DFT results

Crystal; Space group; System; Functional; Remark; Result; experiment
Sn4Ge3Si5; Cm; pressure: 8 GPa; DFT (PBEsol); -; "longest Si–neighbour distance in the first coordination sphere 2.550 Å; volume strain εV -10.14 %"; -
AuMn2TiO4; Pmmm; -; MACE-MPA-0 (machine-learned potential); without LO-TO splitting; top zone-centre optical mode 603 cm^-1; -
27R-carborundum; -; under biaxial strain of +1.2% in the (0001) plane; GFN1-xTB (tight binding); -; computed E_gap 2.30 eV; unstrained SiC (4H polytype, P63mc): band gap = 3.26 eV
H4AlNF4; I4/mcm; -; PBE+D3(BJ); -; computed E_gap 6.60 eV; -
Pb2SSe; Pmn21; -; PET-MAD-S 1.6 (machine-learned potential); doubtful: it includes the strain energy of another functional's geometry; E_form -0.69 eV per atom; -
ReSSe; -; sheet; DFT (r2SCAN); doubtful; WF 4.22 eV; -
RuSbAs; Pmn2_1; under biaxial strain of -2% in the (010) plane; DFT (PBE); -; "longest As–neighbour distance in the first coordination sphere 2.688 Å; lattice strain perpendicular to the (010) planes 0.888 %"; -
HfVO4; I-4m2; -; LAK; -; magnetic moment per atom 0.17 μ_B/atom; -
Fe2PBr; P4mm; spin-unpolarized; PBE+D3(BJ); -; electronic DOS in a window of about ±0.4 eV centered on the Fermi energy 0.875 states/eV per atom; -
Ni4TiZrSi4; Cmmm; -; MACE-MPA-0 (machine-learned potential); -; "polycrystalline shear modulus in the Voigt-Reuss-Hill approximation 83.75 GPa; Hill-averaged Young's modulus 215.9 GPa; Poisson's ratio (Voigt–Reuss–Hill average) 0.289; vL (polycrystal) 6.851 km/s; transverse acoustic velocity vT in polycrystalline form 3.732 km/s; elastic-constant Debye temperature TD 521.4 K"; -
BiPb2NbO6; P4/mmm; -; DFT (r2SCAN); -; E_form -1.62 eV per atom; -
ZrCuSi2; P4/nmm; under biaxial strain of -3% in the (001) plane, other dimensions fixed; revPBE; -; computed E_gap 0.00 eV; -
Mg6CdZnO8; P2/m; -; DFT (PBEsol); -; volume per atom 9.9 Å^3/atom; -
Mg3Cr2O7; Cmcm; -; PBE+U; -; "lattice constant a 17.84 Å; cell parameter along the b axis 5.128 Å; lattice constant c 5.406 Å"; -
ZrTaNbN3; Amm2; +0.75% uniaxial strain along [100]; PET-OMat-S (machine-learned potential); -; volume per atom 11.2 Å^3/atom; -
MoSi2-type Au2Al; -; pressure: 16 GPa; SevenNet-0 (machine-learned potential); -; volume per atom 15.4 Å^3/atom; -